First-principles data

SnNi$_{8}$ (space group I4/mmm), (001) biaxial strain, ε = -3% by PBEsol -> atomic volume 11.0 A^3/atom
Ga$_{4}$In$_{3}$P$_{4}$As$_{3}$ (space group R3m) by r2SCAN -> atomic volume 23.7 A^3/atom
TiCu2Al (space group Fm-3m), +1% biaxial strain in the (110) plane by PET-OMAD-S (machine-learned potential) -> atomic volume 13.4 A^3/atom [measured: unstrained TiCu2Al (Fm-3m): volume = 13.66 Å³/atom (diffraction)]
ZrTaAu8 (space group Cmmm) by PET-OMAD-S (machine-learned potential) -> atomic volume 17.4 A^3/atom
Be2Zn3SSe4 (space group R3m), at 6 GPa by PBEsol -> atomic volume 18.2 A^3/atom
CuYOS (space group P4/nmm), at a pressure of 5 GPa by AM05 -> atomic volume 14.0 A^3/atom
LaNiCuGa (space group R3m), +1.5% uniaxial strain along [1-100] by MACE-MPA-0 (machine-learned potential) -> atomic volume 19.2 A^3/atom
PtPdZr$_{4}$ (space group P4/mmm) by r2SCAN -> atomic volume 20.0 A^3/atom
ZnPtHf$_{4}$ (space group Cmmm) by HISS -> atomic volume 19.6 A^3/atom
MnGa2S4 (space group I-4), -3% biaxial strain in the (001) plane by r2SCAN+rVV10 -> atomic volume 20.8 A^3/atom [measured: unstrained MnGa2S4 (C2/c): volume = 20.77 Å³/atom (diffraction)]
Al2Se5 (space group I4/m) by PBEsol -> atomic volume 23.6 A^3/atom
Cu2ZnGeTe4 (space group I-4), +1% uniaxial strain along [100] by PBEsol -> atomic volume 26.6 A^3/atom
GeSi$_{7}$ (space group R3m) by r2SCAN -> atomic volume 20.4 A^3/atom
MgGeN$_{2}$ (space group R-3m), uniaxial strain ε = +0.5% along [11-20] by PBEsol -> atomic volume 9.5 A^3/atom
Al$_{2}$SSe$_{2}$ (space group Imm2) by PET-OMAD-S+D3(BJ) (machine-learned potential) -> atomic volume 22.3 A^3/atom
MoCrTi (space group Imma) by PET-OMat-S (machine-learned potential) -> atomic volume 15.2 A^3/atom
Zn$_{2}$La$_{3}$ (space group I4/mmm) by HSE06 -> atomic volume 29.5 A^3/atom
PbSn4S5 (space group C2/m) by PBEsol -> atomic volume 24.1 A^3/atom
CaBaGe$_{4}$O$_{10}$ (space group P1) by r2SCAN -> atomic volume 12.1 A^3/atom
TaAg$_{7}$O$_{6}$ (space group R3) by MACE-MPA-0+D3(BJ) (machine-learned potential) -> atomic volume 16.0 A^3/atom
Mo$_{2}$Ti$_{2}$N$_{3}$ (space group I4/mmm) by r2SCAN+SOC -> atomic volume 10.7 A^3/atom
cubic NO$_{2}$ by LDA -> atomic volume 11.5 A^3/atom [measured: volume = 12.94 Å³/atom (100 K, diffraction)]
CuRh$_{4}$ (space group I4/m) by rMS-RPBEl -> atomic volume 13.3 A^3/atom
Mg$_{5}$BaP$_{4}$ (space group P-3m1), uniaxial strain ε = +1.5% along [1-100] by r2SCAN -> atomic volume 22.3 A^3/atom